Computed values

[GGA-PBE] trigonal TiZr2N3 [No. 164]: density of states within about 0.2 eV of the Fermi level = 0.357 states/eV per atom
[PW91] L21 CuRh2Sn: formation energy = -0.32 eV per atom
[vdW-DF-cx] trigonal AuCdSn2 [No. 164]: formation energy = -0.05 eV per atom
[LDA] La2ScTiO6 [P4/mmm]: formation energy = -3.64 eV per atom
[r²SCAN] rutile TiO2 [P42/mnm], +0.5% biaxial strain in the (001) plane: calculated smallest direct gap = 2.224 eV; vs observed: unstrained TiO2 (rutile, P42/mnm): smallest direct gap = 3.2 eV
[LDA] CaAg [Cmcm], -0.5% biaxial strain in the (001) plane: volume = 24.6 Å³ per atom; vs observed: unstrained CaAg (Cmcm): volume = 27.05 Å³/atom (diffraction)
[GGA-PBEsol] NbN [Fm-3m]: density of states within about 0.2 eV of the Fermi level = 0.479 states/eV per atom, shear modulus (Hill average) = 136.9 GPa, Young's modulus (Hill average) = 361.6 GPa, elastic constant C12 = 146.4 GPa, elastic constant C44 = 79.94 GPa, Poisson's ratio (Hill average) = 0.321; vs observed: shear modulus = 165 GPa (Voigt average of elastic constants measured by neutron scattering), Young's modulus = 360 GPa (cubic, 298 K), C12 = 134 GPa (295 K, neutron scattering), C44 = 117 GPa (295 K, neutron scattering), Poisson's ratio = 0.26 (sound velocity)
[GGA-PBEsol] rhombohedral BaSrNBr [No. 160], -1.2% uniaxial strain along [0001]: lattice constant a = 4.001 Å, lattice constant c = 22.54 Å, density = 5.083 g/cm³, mean distance to the nearest neighbour = 2.810 Å, shortest distance from Br to its first shell of neighbours = 3.177 Å, longest distance from Br to its first shell of neighbours = 3.436 Å
[PBE+U] triclinic Sr3Cr2Ge4O14 [No. 1]: volume = 13.8 Å³ per atom
[PET-OMAD-S (machine-learned potential)] BaPbZr2O6 [P4/mmm], -1% biaxial strain in the (001) plane: volume = 14.2 Å³ per atom
[MACE-MPA-0 (machine-learned potential)] rutile germanium dioxide [No. 136], +0.75% biaxial strain in the (110) plane: energy relative to the unstrained cell = 1.941 meV/atom, mean in-plane stress, positive in tension = 4.201 GPa
[GGA-PBE] PbBr2, sheet: hole mass (harmonic mean over directions) = 2.271 m_e, mean in-plane Young's modulus of the sheet = 14.35 N/m
[MACE-MPA-0 (machine-learned potential)] orthorhombic Ba2SrTi3O9 [No. 25], -1% uniaxial strain along [010]: energy relative to the unstrained cell = 0.796 meV/atom, uniaxial stress, positive in tension = -1.952 GPa
[GGA-PBEsol] LiGaTe2 [R-3m]: formation energy = -0.48 eV per atom
[LDA] trigonal ordered Cd0.125Hg0.125Zn0.75S [No. 156]: hole mass (harmonic mean over directions) = 0.407 m_e
[r²SCAN] rhombohedral Ru2N [No. 166], +5.4% shear strain between [0001] and [1-100]: density of states within about 0.2 eV of the Fermi level = 1.032 states/eV per atom, mean Fermi velocity = 4.344 10⁵ m/s, energy relative to the unstrained cell = 4.383 meV/atom, shear stress = 2.191 GPa
[optB88-vdW] tetragonal CoIrSi4 [No. 123]: volume = 14.6 Å³ per atom
[PBE0@PBE] orthorhombic zinc silicon nitride [No. 33], on the lattice of ZnGeN2: calculated band gap = 4.75 eV
[GGA-PBEsol] rock salt strontium sulfide (remark: without LO-TO splitting): highest zone-center phonon = 185 cm⁻¹; vs observed: zone-centre TO phonon = 185 cm⁻¹
[revTPSS] trigonal ScBN2 [No. 156]: electron effective mass = 0.89 electron masses
[GGA-PBE] ordered W0.5Mo0.5Se2, two-dimensional structure, +2.25% uniaxial strain along a shortest lattice vector, other dimensions held: calculated smallest direct gap = 1.359 eV
[SevenNet-l3i5 (machine-learned potential)] tetragonal Mg3Cu2O5 [No. 139] (remark: without LO-TO splitting): highest zone-center phonon = 543 cm⁻¹
[PBE0@PBE] orthorhombic ordered W0.5Mo0.5Te2 [No. 51], +1% uniaxial strain along [001], other dimensions held: calculated smallest direct gap = 1.947 eV
[GGA-PBEsol] Ga2TeSe [P4/mbm] (remark: doubtful: it includes the strain energy of another functional's geometry): energy relative to the Fmmm order = -10.87 meV/atom